First-principles data

BaGeSi (P2/m, monoclinic), (1+1) SL; PBEsol; bulk modulus K 51 GPa
Hf2Ti2Fe3Ir (P4mm), 2 + 2 superlattice; PET-OMat-S (machine-learned potential); bulk modulus K 174 GPa
IrSiP (Pmn21); r²SCAN; bulk modulus K 203 GPa
AgCo₆IrNb₂Ta₂ (R3m, rhombohedral), (1+1) SL; MACE-MPA-0 (machine-learned potential); bulk modulus K 222 GPa
FeMnNi₂ (Pmmm, orthorhombic), (3+3) SL; PBEsol (remark: doubtful); bulk modulus K 178 GPa
nickel disilicide (Fm3̄m, cubic); HSE06; bulk modulus K 160 GPa
ordered Mo₀.₅W₀.₅Co₄Pt (P4̄m2, tetragonal), (1+1) SL; PET-OMat-S (machine-learned potential); bulk modulus K 170 GPa
AsCu₃Se₄ (P4̄3m, cubic); MACE-MPA-0 (machine-learned potential); bulk modulus K 53 GPa
Ti2SiGe (P21/c), 2 + 2 superlattice; MACE-MPA-0 (machine-learned potential); bulk modulus K 145 GPa
rutile ruthenium dioxide; PBEsol; bulk modulus K 285 GPa; vs expt.: bulk modulus = 270 GPa (single crystal, high-pressure single-crystal X-ray diffraction)
silver indium sulfide (R3̄m, rhombohedral); r²SCAN; bulk modulus K 76 GPa; vs expt.: AgInS2 (chalcopyrite, I-42d): bulk modulus = 54.1 GPa
Au2InSn (P-6m2), 1 + 1 superlattice; PBEsol; bulk modulus K 92 GPa
KRbBr2F2 (Cmmm), 1 + 1 superlattice; PET-MAD-S 1.6+D3(BJ) (machine-learned potential); bulk modulus K 25 GPa
AsMgP (C222, orthorhombic), (2+2) SL; SG4; bulk modulus K 45 GPa
AgCuHfSn₄Zr (Pm, monoclinic), (2+2) SL; PET-OMat-S (machine-learned potential); bulk modulus K 88 GPa
GaLaMn (P4/nmm, tetragonal); SevenNet-l3i5 (machine-learned potential); bulk modulus K 43 GPa